Simulation summary

formula, symmetry, theory, remark, result, experiment
Sc4Al2O, I4/mmm, r²SCAN, -, width of the hyperbolic range of photon energy 0.00 eV; chroma C* 2; lightness L* 75; redness a* 2; yellowness b* 1; share of sunlight that a flat surface absorbs 46 %, -
Zr4NbTe4, I4/m, "r²SCAN, with independent particles", -, film's extinction coefficient k at 365 nm 1.71; film's refractive index n at 365 nm 2.49, -
hexagonal antiperovskite Ba3SbN, P63/mmc, HSE06, -, calculated least direct gap 1.43 eV, -
Sc5AsS4, Immm, r²SCAN, -, density 3.89 g/cm³; energy above competing phases 13 meV/atom; cohesive energy 5.48 eV/atom; states at Fermi level 0.48 per eV per atom, -
Er3TlS (121) surface, Pnma, r²SCAN, -, work function 2.94 eV, -
Ga2GeTe, I-42d, r²SCAN, -, electronic permittivity by r2SCAN 13.82, -
MnFe5 (010) surface, Amm2, r²SCAN, -, work function 3.91 eV, -
Fe7Ti5O18, P1, r²SCAN+U+rVV10, -, formation energy -2.45 eV/atom, -
YPt2In, P6_3/mmc, r²SCAN with the coupling to phonons, -, Sommerfeld coefficient γ in r2SCAN 8.18 mJ/(mol K²), -
Sc2Si2O7, P-1, r²SCAN, -, density 3.43 g/cm³; energy above competing phases 96 meV/atom; cohesive energy 6.73 eV/atom, Sc2Si2O7 (C2/m): density 3.39 g/cm³
LuPaO4, P4/mmm, r²SCAN, -, formation energy -3.98 eV/atom, -
tetragonal NaTaO3, P4/mbm, HSE06, -, calculated least direct gap 4.20 eV; calculated band gap with spin-orbit coupling 3.66 eV, "NaTaO3 (orthorhombic perovskite, Pnma): band gap 4.0 eV; NaTaO3 (perovskite, Pnma): band gap 4.0 eV (approximate)"
VSeCl, I-4m2, r²SCAN, -, net magnetic moment 0.67 μB/atom, -
Fe5B2, C2/c, vdW-DF-cx, -, net magnetic moment 1.35 μB/atom, -
TlGaTe2, I4/mcm, r²SCAN+rVV10, -, bulk modulus 29 GPa, -
Sc2SbO (111) surface, Pmmn, r²SCAN, -, surface energy 0.92 J/m2, -
Hf4C3, R-3m, r²SCAN, -, volume 14.2 Å³/atom, -
CaTiN2, R-3m, r²SCAN, -, volume 11.5 Å³/atom, "CaTiN2 (Pmmn): volume 13.41 Å³/atom (293 K, diffraction)"
Y2Zr2N3 (0001) surface, R-3m, PBEsol, -, work function 3.99 eV, -
Li2EuSiTe4, I-42m, HSE06, -, calculated band gap 1.21 eV, -
Cu2SnSeS2, Cc, HSEsol, -, formation energy -0.44 eV/atom, -
AsSe2 (21-2) surface, P2_1, r²SCAN+rVV10, -, surface energy 0.24 J/m2, -
LaYMg4, F-43m, r²SCAN, -, formation energy -0.13 eV/atom, -
Y2CuSe, Cmcm, r²SCAN, -, formation energy -1.14 eV/atom, -
Mn2TiO6, P-31m, r²SCAN, -, density 4.96 g/cm³; energy above competing phases 30 meV/atom; cohesive energy 5.55 eV/atom, -
Sr5Sn2P6, Pbam, r²SCAN+rVV10, -, density 4.11 g/cm³; energy above competing phases -5 meV/atom; cohesive energy 3.96 eV/atom, -
Y2Mo3O12, Pba2, r²SCANh, -, calculated least direct gap 4.89 eV; density 3.88 g/cm³; energy above competing phases -11 meV/atom, "Y2Mo3O12 (tetragonal, P-421m): density 4.79 g/cm³"
Sr3Fe2MoO9, C2/m, r²SCAN+U, -, formation energy -2.52 eV/atom, -
Ag2CuAsSe4, I-4, r²SCAN, "only rough, in a semimetal", ratio of the second-greatest to the greatest of the three principal plasma energies 0.68, -
TiTa3, Immm, r²SCAN, -, bulk modulus 165 GPa, -
ScRuZn2, I4/mmm, r²SCAN, -, net magnetic moment 0.00 μB/atom, -
Y4Pt3Si, Pmm2, r²SCAN, -, calculated band gap 0.00 eV, -